Crystal & Space group & Case & Functional & Remark & Result & experiment \\
\hline
BaTaO3 & Pm-3m & - & DFT-PBEsol & - & cell volume per atom 14 Å3/atom & - \\
Cu3SbS4 & I-43m & - & AM05 & doubtful: it includes the strain energy of another functional's geometry & ΔH_f 0.4 eV per atom & Cu3SbS4 (I-42m): formation enthalpy -0.321 eV/atom (powder, 298 K, EMF) \\
1T-lithium titanium disulfide & P-3m1 & - & DFT (LDA) & - & electronic density of states near the Fermi level (within about 0.2 eV) 0.473 states/eV per atom; average band velocity magnitude at E_F 4.012 10⁵ m/s & - \\
TaAs & I41md & - & PET-MAD-S 1.6 (machine-learned potential) & without LO-TO splitting & ω_max(Γ) 251 1/cm & highest zone-centre phonon 260.9 cm⁻¹ (non-centrosymmetric body-centred tetragonal, single crystal, 300 K, polarized Raman scattering) \\
monoclinic scandium tantalate & P2_1/c & (001) biaxial strain, ε_∥ = -3.6%, ε_⊥ = 0 & DFT-PBE & - & direction-averaged in-plane stress σ_ip (positive for tension) -16.53 GPa & - \\
W3NbO8 & P2/m & - & DFT-PBE & - & cell length a 4.998 angstrom; lattice parameter b 2.745 angstrom; lattice constant c 10.00 angstrom; density 9.352 g/cm^3; mean nearest-neighbour distance 1.990 angstrom; β (conventional cell) 90.19 degrees & - \\
tetragonal perovskite BTO & - & ε_biax = +0.75% in the (001) plane & hybrid DFT (HSE06) & - & calculated energy gap 3.3 eV & unstrained BaTiO3 (perovskite, P4mm): band gap 3.3 eV (approximate) \\
Al8P3As5 & Pm & -1.2% uniaxial strain along [001] & DFT-PBEsol & - & cell length a 6.880 angstrom; lattice parameter b 3.967 angstrom; lattice constant c 12.98 angstrom; density 3.250 g/cm^3; mean nearest-neighbour distance 2.399 angstrom; shortest Al–neighbor distance in the first coordination shell 2.356 angstrom & - \\
Pb4SnS2Te3 & C2/m & - & DFT (LDA) & - & cell volume per atom 29 Å3/atom & - \\
rhombohedral cadmium metagermanate & R-3c & - & DFT-PBEsol & without LO-TO splitting & ω_max(Γ) 721 1/cm & - \\
Fe2Co2PtNi3 & P4mm & - & EAM (force field) & - & lowest Γ-point phonon frequency excluding acoustic modes (imaginary reported as negative) 111.8 1/cm & - \\
rock-salt lithium chloride & Fm-3m & uniaxially strained by +1.6% along [001] & DFT-PBEsol & - & lowest Γ-point phonon frequency excluding acoustic modes (imaginary reported as negative) 170.2 1/cm; average ε_∞ 3.070; directionally averaged long-wavelength refractive index 1.752; birefringence Δn (n_e − n_o) 0.003 & unstrained LiCl (Fm-3m): electronic permittivity 2.78, refractive index 1.662 (at 589.3 nm, immersion method) \\